Computed values

Within PBEsol, rock-salt scandium nitride [Fm-3m] (+2% biaxial strain in the (001) plane) (remark: without LO-TO splitting) is found to have an ω_max(Γ) of 346 1/cm. Experiment gives ScN (Fm-3m) a highest zone-centre phonon of 340.7 cm⁻¹ (film, spectroscopic ellipsometry).

B₅P₃Sb₂ [R3m] was studied in PET-OMAD-S (machine-learned potential) (remark: without LO-TO splitting), where its ω_max(Γ) equals 776 1/cm.

Within PBEsol, ScInAl2O6 [R3] (-2% biaxial strain in the (11-20) plane) (remark: without LO-TO splitting) is found to have an ω_max(Γ) of 714 1/cm.

Within MACE-MPA-0 (machine-learned potential), NiAl5 [Amm2] (remark: without LO-TO splitting) is found to have an ω_max(Γ) of 324 1/cm.

Th₂Cu [I4/mcm] (on the lattice of Th2Au) was studied in PBEsol (remark: without LO-TO splitting), where its ω_max(Γ) equals 118 1/cm.

Na₃Cl₂I [P-3m1] was studied in LDA (remark: without LO-TO splitting), where its ω_max(Γ) equals 225 1/cm.

Within r²SCAN, ordered CdS₀.₅Se₀.₅ [P-6m2] (-1.2% biaxial strain in the (0001) plane) (remark: without LO-TO splitting) is found to have an ω_max(Γ) of 224 1/cm.

Within r²SCAN, a sheet of hafnium disulfide (HfS₂) (+3% biaxial strain in its plane) (remark: without LO-TO splitting) is found to have an ω_max(Γ) of 311 1/cm.

Within PET-MAD-S 1.6 (machine-learned potential), HfMo₂N₃ [Cm] (remark: without LO-TO splitting) is found to have an ω_max(Γ) of 568 1/cm.

Within SevenNet-l3i5 (machine-learned potential), Hf₃Zr₂Si₄N [R3m] (remark: doubtful: it relaxed to a cell whose proportions differ from the given one's by over 8%; without LO-TO splitting) is found to have an ω_max(Γ) of 454 1/cm.

Ta4Ag [I4/mmm] was studied in EAM (force field) (remark: without LO-TO splitting), where its ω_max(Γ) equals 156 1/cm.

wurtzite CdTe [P63mc] was studied in SevenNet-l3i5 (machine-learned potential) (remark: without LO-TO splitting), where its ω_max(Γ) equals 133 1/cm. Experiment gives CdTe (F-43m) a highest zone-centre phonon of 141 cm⁻¹ (Raman scattering).

CaZn3O4 [P3m1] was studied in rigid-ion Morse (force field) (remark: without LO-TO splitting), where its ω_max(Γ) equals 699 1/cm.

MgAl3B8 [Pmmm] (+3.6% biaxial strain in the (001) plane, other dimensions held) was studied in PBEsol (remark: without LO-TO splitting), where its ω_max(Γ) equals 935 1/cm.

Ga₄BiAs₂Sb [Pmm2] was studied in PBEsol (remark: without LO-TO splitting), where its ω_max(Γ) equals 236 1/cm.

Within AM05, rock-salt TiC [Fm-3m] (remark: without LO-TO splitting) is found to have an ω_max(Γ) of 544 1/cm.

Within PBEsol, HgZnSe2 [R3m] (+2% biaxial strain in the (0001) plane) (remark: without LO-TO splitting) is found to have an ω_max(Γ) of 208 1/cm.

Within GFN1-xTB (tight binding), 4H-germanium (-3% biaxial strain in the (0001) plane) (remark: without LO-TO splitting) is found to have an ω_max(Γ) of 251 1/cm. Experiment gives unstrained Ge (diamond type, Fd-3m) a highest zone-centre phonon of 301 cm⁻¹ (Raman scattering).

SnGe₂S₃ [P4/mmm] was studied in MACE-MPA-0 (machine-learned potential) (remark: without LO-TO splitting), where its ω_max(Γ) equals 228 1/cm.

Within GFN1-xTB (tight binding), ordered In₀.₇₅Ga₀.₂₅P [P-4m2] (+1.6% biaxial strain in the (001) plane, other dimensions held) (remark: without LO-TO splitting) is found to have an ω_max(Γ) of 342 1/cm.

Within rigid-ion Morse (force field), rhombohedral BaTiO3 [R3m] (-1.2% biaxial strain in the (0001) plane) (remark: doubtful; without LO-TO splitting) is found to have an ω_max(Γ) of 675 1/cm. As measured, unstrained BaTiO3 (R3m) has a highest zone-centre phonon of 522 cm⁻¹ (single crystal, Raman scattering).

Within MACE-MPA-0 (machine-learned potential), BaCaNb2O6 [Imm2] (remark: without LO-TO splitting) is found to have an ω_max(Γ) of 625 1/cm.

Within PET-MAD-S 1.6 (machine-learned potential), NaZrAl₄ [Pm] (remark: without LO-TO splitting) is found to have an ω_max(Γ) of 340 1/cm.

Within PBEsol, BaCaHf₂O₆ [Fm-3m] (remark: without LO-TO splitting) is found to have an ω_max(Γ) of 862 1/cm.